First-principles data

L21 GdInPd2, biaxial ε_∥ = -1%, (001) plane by HSE06 hybrid DFT → volume 19.6 Å³/atom; vs measured: unstrained GdInPd2 (Fm-3m): volume 19.27 Å³/atom (diffraction)
rhombohedral ordered Zr0.75Ti0.25Te2 (R-3m) by r2SCAN+D3(BJ) → volume 31.0 Å³/atom
rhombohedral MgZn5 (R32) by HISS → volume 15.8 Å³/atom
orthorhombic gallium sesquiselenide by DFT-LDA → volume 23.4 Å³/atom; vs measured: Ga2Se3 (Cc): volume 24.56 Å³/atom (diffraction)
tetragonal ordered CdS0.5Se0.5 (P-4m2) by r2SCAN meta-GGA → volume 27.1 Å³/atom
RbCl (P63/mmc) by DFT-LDA → volume 32.2 Å³/atom; vs measured: RbCl (Fm-3m): volume 35.63 Å³/atom (diffraction)
orthorhombic Cu2SnTe3 (Imm2), biaxial ε_∥ = +1%, (010) plane by HSE06 hybrid DFT → volume 29.4 Å³/atom
ZrTa3Si2 (Fmm2) by HSE06 hybrid DFT → volume 16.7 Å³/atom
monoclinic Al2Hf2Mo3Ta (C2) by SevenNet-l3i5 (machine-learned potential) → volume 17.3 Å³/atom
rhombohedral ordered Mg0.8Zn0.2S0.6Se0.4 (R3m), biaxial ε_∥ = +1%, (0001) plane by vdW-DF-cx → volume 24.4 Å³/atom
orthorhombic Nb3Ni2PdTi6 (Cmmm) by HSEsol → volume 15.3 Å³/atom
tetragonal scandium orthotantalate (I41/a) by DFT-LDA → volume 10.3 Å³/atom
beta-molybdenum digermanide (I4/mmm), under uniaxial strain of -2.4% in the [100] direction by DFT-LDA → volume 14.5 Å³/atom; vs measured: unstrained MoGe2 (Pnma): volume 15.65 Å³/atom (diffraction)
NaAg4Cl5 (I4/mmm), +1.5% uniaxial strain along [001] by HSE06 hybrid DFT → volume 22.2 Å³/atom
monoclinic Ga4MgO7 (C2/c), pressure: 3 GPa by GFN1-xTB (tight binding) → volume 12.6 Å³/atom
tetragonal Cs2I4Mg (I4/mmm) by DFT (PBEsol) → volume 44.7 Å³/atom
TaGa2F8 (C2/m) by r2SCAN+rVV10 (remark: doubtful: two programs disagree under rVV10) → volume 13.9 Å³/atom
B20 GeRu (P213), under uniaxial strain of +2% in the [111] direction by HSE12s → volume 14.1 Å³/atom
rhombohedral RuTeY2 (R-3m) by SevenNet-0 (machine-learned potential) → volume 26.5 Å³/atom
orthorhombic Ag2Cs2S4Ti (C222) by HSE06 hybrid DFT → volume 28.9 Å³/atom; vs measured: Ag2Cs2S4Ti (P42/mcm): volume 27.35 Å³/atom (153 K, diffraction)
trigonal ordered Nb0.5Ta0.5SiC2 (P3m1) by PET-OMAD-S (machine-learned potential) → volume 12.2 Å³/atom
hexagonal Al3Hf2Nb2 (P6/mmm) by HSE06 hybrid DFT → volume 17.9 Å³/atom
LiLa2C3O9F (P-6m2) by SevenNet-l3i5 (machine-learned potential) → volume 12.1 Å³/atom
tetragonal InNb5 (P4/mmm) by DFT-LDA → volume 17.7 Å³/atom
trigonal F6MgZn2 (P-31m), pressure: 12 GPa by r2SCAN meta-GGA → volume 10.1 Å³/atom
TiMo2 (Cmmm) by HSE06 hybrid DFT → volume 15.5 Å³/atom
BaNiSn3 (I4mm) by HSE06 hybrid DFT → volume 25.4 Å³/atom
MgSc2Te4 (R-3m) by BEEF-vdW → volume 30.6 Å³/atom
cubic AuMoZr2 (Fm-3m), biaxial ε_∥ = +2%, (001) plane by DFT (PBEsol) → volume 18.8 Å³/atom
tetragonal Cu2S4SiSr (I-42m), biaxial ε_∥ = +3.6%, (001) plane by r2SCAN+D3(BJ)-ATM → volume 19.7 Å³/atom
monoclinic Au2Sb2Sn (C2/m) by r2SCAN meta-GGA → volume 24.1 Å³/atom
rhombohedral ordered Mg0.5Zn0.5O (R3m), biaxial ε_∥ = +2.4%, (10-10) plane by MS-B86bl → volume 12.5 Å³/atom